anatase TiO2 (I41/amd) / rigid-ion Morse (force field) / V/N 11 Å³/atom; vs experimental value: volume 11.35 Å³/atom (298 K, diffraction)
SnGe5 (P3m1) / GFN1-xTB (tight binding) / V/N 26 Å³/atom